DFT-HSE06 gives ScPt6Ag (P4/mmm) (+0.8% biaxial strain in the (001) plane) a calculated energy band gap of 0.00 eV.
DFT-r2SCAN gives SrZrTeO₆ (P312) (external pressure of 6 GPa) (remark: doubtful) a hole effective mass (harmonic mean over directions) of 5.950 m_0.
DFT (LDA) predicts that Mn₇Co (R-3m) has a D(E) averaged from about 0.2 eV below to about 0.2 eV above E_F of 1.362 states/eV per atom, a spin polarisation near the Fermi level of -49.37 % and a largest atomic spin magnetic moment of 3.685 μB.
SevenNet-l3i5 (machine-learned potential) predicts that Ru₄Ir₅ (I4/mmm) has a ΔE_f of -0.02 eV per atom.
GW (G0W0@r2SCAN) predicts that PbN3Br (P21/m) has a calculated E_g (direct) of 4.382 eV and a median energy of optical excitations of 6.694 eV.
WC predicts that MoInO₂ (R-3m) has a D(E) averaged from about 0.2 eV below to about 0.2 eV above E_F of 0.457 states/eV per atom and a ⟨v_F⟩ of 5.758 10⁵ m/s.
DFT-r2SCAN predicts that zinc monosulfide (ZnS) (P3m1) has an average volume per atom of 19.6 Å³ per atom. Experimentally, ZnS (16-layer polytype, P63mc) has a volume of 19.78 Å³/atom (diffraction).
DFT-PBEsol gives ScAl₄N₅ (Immm) (biaxially strained by -3.6% in the (001) plane) an electron band mass of 0.45 m_0.
r2SCAN+rVV10 gives Cu₂CrS₄ (I-42m) a ΔE_f of -0.48 eV per atom.
HSE03 gives Mo₃GaC₂ (P6₃/mmc) (at the lattice parameters of Nb₃GaC₂) a D(E) averaged from about 0.4 eV below to about 0.4 eV above E_F of 0.614 states/eV per atom.
PBEsol+DMFT predicts that FeNi₂B (Pnma) (biaxially strained by +1% in the (001) plane) has a largest long-lived d-shell local moment in the paramagnetic state of 1.823 μB and a maximum instantaneous local moment of a d shell of 2.340 μB.
N12-SX predicts that Mg₃FeO₄ (Cmmm) (remark: not the ground state; doubtful) has an electron band mass of 3.71 m_0.
DFT-PBEsol gives Sr₂AgTl (P2₁/m) an average volume per atom of 32.8 Å³ per atom.
DFT-HSE06 predicts that Cu₂ZnSiS₂Se₂ (Fmm2) (external pressure of 4 GPa) has a longest Zn bond length in the first coordination shell of 2.427 Å and a change in cell volume of -4.701 %.
DFT-r2SCAN gives dimagnesium silicide (Mg₂Si) (Fm-3m) a lattice constant a of 6.328 Å, a mass density of 2.010 g/cm³ and an average distance from each atom to its closest neighbor of 2.740 Å. As measured, it has a = 6.339 Å (cubic C1) and a density of 1.94 g/cm³ (300 K).
DFT-r2SCAN gives MnInGe (I4mm) an average distance from each atom to its closest neighbor of 2.696 Å, a lattice constant a of 3.371 Å, a c lattice constant of 10.00 Å and a ⟨d⟩ from the In site to its 10 NNs of 3.090 Å.
SevenNet-l3i5 (machine-learned potential) predicts that LaYZn₂Ga₂ (P-3m1) has an average volume per atom of 22.1 Å³ per atom.
DFT-HSE06 gives Zr3ZnIn2 (P4/mmm) a calculated energy band gap of 0.00 eV.
DFT-PBEsol gives Cu₂ZnGeTe₄ (Ama2) a ΔE_f of -0.10 eV per atom.
DD-r2SCANH predicts that Ca₂ZrTiO₆ (P4/mmm) has a calculated energy band gap of 3.67 eV.
SG4 gives Y₂RePt₃Si₄ (P-4m2) an average volume per atom of 16.8 Å³ per atom.
MACE-MPA-0 (machine-learned potential) gives TaWN (P4/nmm) a bulk elastic modulus of 317 GPa.
r2SCAN+SOC gives ScPd₂Sb (Immm) a D(E) averaged from about 0.4 eV below to about 0.4 eV above E_F of 0.240 states/eV per atom and an E − E(Fm-3m) of -14.02 meV per atom.
PBEsol+DMFT gives tetragonal copper nitroprusside (FeCuC₅N₆O) a calculated energy band gap of 1.82 eV.
DFT (LDA) predicts that VZrPt2S8 (P3m1) has a D(E) averaged from about 0.4 eV below to about 0.4 eV above E_F of 0.308 states/eV per atom, a spin polarisation near the Fermi level of 56.84 % and a largest atomic spin magnetic moment of 1.237 μB.
SG4 gives TaVIr₁₀ (Imm2) a calculated energy band gap of 0.00 eV.
TM predicts that Sr₂WAgO₆ (C2/m) has a D(E) averaged from about 0.2 eV below to about 0.2 eV above E_F of 0.300 states/eV per atom.
DFT (LDA) predicts that NaBa₂O₆I (Fm-3m) has a polycrystalline Poisson's ratio ν (Hill average) of 0.242, a polycrystalline P-wave velocity of 5.562 km/s, a speed of sound (shear waves, polycrystal) of 3.244 km/s and a Debye temperature from elastic wave velocities of 444.5 K.
DFT-PBEsol predicts that KLaTi₂O₆ (Amm2) (at the lattice parameters of KLaZr₂O₆) has an electron band mass of 1.98 m_0.
DFT (LDA) predicts that monoclinic KO₃Cl (remark: doubtful: it includes the strain energy of another functional's geometry) has a ΔE_f of -1.04 eV per atom. Experimentally, it has a formation enthalpy of -93.5 kcal/mol, or -0.8109 eV/atom (monoclinic, 298 K).
PBEsol+DMFT predicts that RbMnSb (P4/nmm) (at the lattice parameters of RbMnAs) (remark: doubtful: this method may have relaxed the cell to another structure than the given one) has a largest long-lived d-shell local moment in the paramagnetic state of 4.432 μB and a maximum instantaneous local moment of a d shell of 4.504 μB.
MEAM (force field) gives Fe₁₄CoNi (I4/mmm) (biaxially strained by +1% in the (001) plane) a ΔE vs. the undeformed cell of 1.518 meV per atom and a direction-averaged in-plane stress σ_ip (positive for tension) of 2.088 GPa.